Computed values

In (indium metal) in R-3m / LDA / mean density of states in a window of roughly ±0.4 eV centred on EF 0.463 states/eV per atom
Cs2O (dicesium oxide) in R-3m, sheared by +4.5% between the [0001] and [1-100] axes / PET-MAD-S 1.6 (machine-learned potential) / strain energy Es 0.876 meV per atom / tangential stress 0.128 GPa
TaHfSe4 in P-6m2, on the lattice of TaMoSe4 / PBE+D3(BJ) (remark: without LO-TO splitting) / ω_max(Γ) 275 cm^-1
Hf2O6PbSr in Fm-3m / PBEsol / Poisson's ratio from the Hill-averaged bulk and shear moduli 0.264 / polycrystalline P-wave velocity 5.958 km s⁻¹ / transverse acoustic velocity vT in polycrystalline form 3.374 km s⁻¹ / θD from elastic constants 465.0 K
NaAgO2 in C2/m, +4.5% shear strain between [010] and [100] / PET-OMat-S (machine-learned potential) (remark: without LO-TO splitting) / ω_max(Γ) 555 cm^-1
RhCo2Ag in P3m1 / AM05 / average volume per atom 12.9 A^3/atom
LaLuO3 in P3m1 / PBEsol / calculated direct band gap 4.422 eV; vs observed: LaLuO3 (Pnma): optical gap = 5.6 eV (at an unstated temperature, on a single crystal)
AlC3SiTa5 in R3m / r²SCAN / mean density of states in a window of roughly ±0.2 eV centred on EF 0.335 states/eV per atom